Computed values

* trigonal C3 Ge1 Sn4 [#156]: r2SCAN+rVV10 (remark: doubtful: it includes the strain energy of another functional's geometry) formation energy from the elements 0.72 eV per atom
* Sn2GeSe6, sheet, +6% biaxial strain in its plane: LDA CBM effective mass 0.32 m_0
* monoclinic Ir1 Mo1 Se2 Te2 [#10]: MACE-MPA-0 (machine-learned potential) compression modulus 96 GPa
* NbMo3 [Cmmm]: PBEsol cell volume per atom 15.8 A^3/atom
* BaPbTi2O6 [I4/mmm], on the lattice of SrPbTi2O6: PBE calculated Eg 1.86 eV
* La3ReO8 [Cmcm], +1% uniaxial strain along [100]: PBEsol longest center-to-vertex distance in the Re coordination polyhedron 1.942 Å, average lateral strain -0.404 %
* cubic Si2 W1 [#225]: PBE ⟨vF⟩ 4.848 10⁵ m/s, relative total energy (P6422 phase taken as zero) 789.6 meV atom⁻¹
* tetragonal Cd1 Li2 Si1 Te4 [#82]: PBEsol direction-averaged hole mass mh (harmonic mean) 0.418 m_0
* cubic Ga1 Sb1 [#225]: PET-OMAD-S (machine-learned potential) cell volume per atom 23.1 A^3/atom
* rock-salt YS: LDA elastic stiffness coefficient c44 25.27 GPa [experiment: C44 30 GPa]
* MnPt6Ni5 [P4/mmm]: vdW-DF-cx (remark: doubtful: it includes the strain energy of another functional's geometry) formation energy from the elements -0.09 eV per atom
* lautite (CuAsS) [#62]: r2SCAN cell volume per atom 19.3 A^3/atom [experiment: volume 19.37 Å³/atom (diffraction)]